DFT results

DFT-PBEsol run on triclinic Mg2CuInSe4 in P1, ordered, space group P1, 54% unlike pairs finished: E − E(Cm order, 46% unlike pairs) = 14.09 meV/atom
DFT-r2SCAN run on trigonal RbInBiH in P3m1, keeping the RbGaBiH lattice finished: bulk modulus B_0 = 34 GPa
r2SCAN+D3(BJ)-ATM run on monoclinic C2H6Te6 in P21/c finished: enthalpy of formation = 0.45 eV/atom
DFT-PBEsol run on monoclinic Cs2KRbSe6 in Cm (remark: doubtful) finished: average high-frequency dielectric constant = 6.542, long-wavelength index of refraction (isotropic average) = 2.558
DFT-PBEsol run on rhombohedral cesium iodate in R3m, (0001)-plane biaxial strain: -1.6% (remark: doubtful: two programs disagree under PBEsol) finished: electron effective mass = 0.48 mₑ
LDA+SOC run on TiMnAs in P-62m, spins parallel (remark: doubtful: the average over energy may be far from the value at the Fermi level itself, and can even change the other way) finished: density of states within about 0.2 eV of the Fermi energy = 0.775 states/eV per atom
HISS run on cubic trititanium aluminide in Pm-3n (remark: doubtful: the average over energy may be far from the value at the Fermi level itself, and can even change the other way) finished: density of states within about 0.2 eV of the Fermi energy = 0.998 states/eV per atom
DFT-HSE06 run on MgGa2HfN4 in P2/m, on the lattice of MgSc2HfN4 finished: calculated minimum direct band gap = 2.647 eV, optical transition energy (median) = 6.869 eV
DFT (LDA) run on monoclinic TaPtS2Se2 in Pm finished: density of states within about 0.2 eV of the Fermi energy = 0.522 states/eV per atom
DFT-PBEsol run on monoclinic Ti6AlGa2N3 in C2/c finished: mean atomic volume = 12.8 Å3/atom
HSE06+D3 run on C28H30O2S2 in P-1 finished: mean atomic volume = 9.5 Å3/atom; vs experiment: volume = 9.95 Å³/atom (293 K, diffraction)
DFT-PBEsol run on tetragonal LaPdAl5 in P4/mmm finished: enthalpy of formation = -0.48 eV/atom
r2SCAN+rVV10 run on Y2NiO4 in I4/mmm, on the lattice of La2NiO4 finished: magnetic moment = 0.00 μB per atom
DFT-r2SCAN run on tetragonal BaAlInPo4 in P422 finished: mean atomic volume = 39.9 Å3/atom
DFT-r2SCAN run on trigonal Nb10Ga7 in P-31m finished: theoretical density = 8.211 g cm⁻³, avg. NN distance r_NN = 2.650 Å, length of lattice vector a = 7.822 Å, c-axis length = 5.409 Å, mean first-shell distance at the Ga site = 2.868 Å
DFT-HSE06 run on A15 Mo3Sn finished: mean atomic volume = 16.3 Å3/atom
r2SCAN-L run on trigonal Ge3Si2C in P3m1, +1.5% axial strain in the [0001] direction finished: density of states within about 0.4 eV of the Fermi energy = 0.123 states/eV per atom
PET-OMat-S (machine-learned potential) run on orthorhombic TiMnFe2Ir2Al2 in Fmm2 finished: enthalpy of formation = -0.57 eV/atom
DFT-r2SCAN run on orthorhombic Pd2CdIn5 in Amm2, at 2 GPa finished: first-shell Cd bond distance (max.) = 2.861 Å, volume change = -2.885 %
MACE-MPA-0 (machine-learned potential) run on monoclinic Fe2Au6Li in C2/m (remark: without LO-TO splitting) finished: highest Γ-point phonon frequency = 417 cm-1
r2SCAN+SOC run on Sc3VC2P2 in P-3m1 finished: density of states within about 0.4 eV of the Fermi energy = 0.393 states/eV per atom
r2SCAN+D3(BJ) run on trigonal HfTiVTe6 in P3m1, (0001)-plane biaxial strain: -0.8% finished: magnetic moment = 0.15 μB per atom
rVV10 run on triclinic C3H3N7S3 in P-1 (remark: doubtful) finished: electron effective mass = 1.27 mₑ
DFT-r2SCAN run on monoclinic MgHgZn2TeSe3 in Cm finished: mean atomic volume = 26.6 Å3/atom
PET-OMat-S (machine-learned potential) run on Pb8Te3SeH8 in C2/m finished: mean atomic volume = 21.0 Å3/atom
TM run on rock-salt tin telluride in Fm-3m, +1.5% axial strain in the [111] direction finished: strain energy per atom = 0.556 meV/atom, axial stress under uniaxial loading (tensile positive) = 0.357 GPa
DFT-HSE06 run on rhombohedral LaCrH6 in R-3m finished: maximum local spin moment = 2.908 μ_B
EAM (force field) run on hexagonal MoNi2 in P6/mmm finished: elastic stiffness c44 = 27.38 GPa, Voigt-Reuss-Hill Poisson ratio ν_VRH = 0.334, speed of sound (longitudinal, polycrystalline) = 4.651 km s⁻¹, shear sound speed (polycrystalline) = 2.321 km s⁻¹, Debye temperature from elastic constants = 328.6 K
DFT-PBEsol run on B20 manganese monosilicide finished: elastic stiffness c44 = 155.8 GPa, maximum local spin moment = 0.947 μ_B, Voigt-Reuss-Hill Poisson ratio ν_VRH = 0.219, speed of sound (longitudinal, polycrystalline) = 8.279 km s⁻¹, shear sound speed (polycrystalline) = 4.964 km s⁻¹, Debye temperature from elastic constants = 731.5 K; vs experiment: C44 = 121.5 GPa (cubic B20, single crystal, 300 K, resonant ultrasound spectroscopy), ordered moment = 0.4 μB (cubic B20, for Mn, 0 K), Debye temperature = 534 K (B20, polycrystal, calorimetric, zero field, 2-18 K fit including magnetic spin-wave term, relaxation calorimetry)
rev-vdW-DF2 run on orthorhombic CrSiO3 in Pmma (remark: not the ground state) finished: electron effective mass = 0.62 mₑ
DFT-PBEsol run on monoclinic lanthanum disilicate in C2/m finished: theoretical density = 4.628 g cm⁻³, avg. NN distance r_NN = 1.775 Å, length of lattice vector a = 7.234 Å, lattice constant b = 9.453 Å, c-axis length = 4.767 Å, β (conventional cell) = 100.9 deg; vs experiment: La2Si2O7 (monoclinic, P21/c): density = 4.85 g/cm³
PBEsol+SOC run on UPdSb2 in P4/nmm (remark: not the ground state) finished: magnetic moment = 0.33 μB per atom